rVV10 predicts that a substitutional niobium impurity at the platinum site in 1T-platinum(IV) sulfide in P-3m1 (1 in 9) (remark: doubtful) has a substitution energy E_sub of -0.91 eV.
HSE06 hybrid DFT predicts that a substitutional tantalum impurity at the antimony site (site 1 of 3) in SbTe in P-3m1 (1 in 18) (remark: doubtful: the moment doesn't fit the electron count, so bands are partly filled on this k-mesh) has a total spin magnetic moment of the cell of 2.5 μB and a highest spin magnetic moment among all atomic sites of 1.270 μB.
SevenNet-l3i5 (machine-learned potential) gives a neutral Mg-on-Ga antisite (14-fold site) in MgRu4FeGa2 in P4/mmm (32-atom cell, from the pure elements) (remark: not the ground state) an energy of formation of 1.10 eV.
r²SCAN+SOC predicts that a neutral palladium vacancy (site 1 of 2) in TiPd3 in I4/mmm (32-atom cell, Pd-rich) (remark: doubtful: it includes the strain energy of another functional's geometry) has an energy of formation of 1.70 eV.
When undoped LuVO4 (I41/amd) is measured, the band gap is 3.76 eV (optical absorption). HSE06 hybrid DFT gives a substitutional rhodium impurity at the lutetium site in lutetium vanadate in C2/c (1 in 4) a theoretical maximum gap around the Fermi energy of 1.972 eV, a theoretical energy gap between occupied and unoccupied states of 1.972 eV, a total spin magnetic moment of the cell of 4 μB and a highest spin magnetic moment among all atomic sites of 2.815 μB.
MS-B86bl gives ordered PbS0.25Se0.75 in Pmm2 a theoretical maximum gap around the Fermi energy of 0.380 eV and a theoretical energy gap between occupied and unoccupied states of 0.380 eV.
TM gives the (11-20) surface of BaIrAlO6 in P312 (7.6 Å film) (remark: doubtful: it includes the strain energy of another functional's geometry) a specific surface energy of 0.85 J m⁻².
BEEF-vdW predicts that Fe4Pt3CuNi in Cm (remark: doubtful: it includes the strain energy of another functional's geometry) has a formation energy of -0.10 eV atom⁻¹.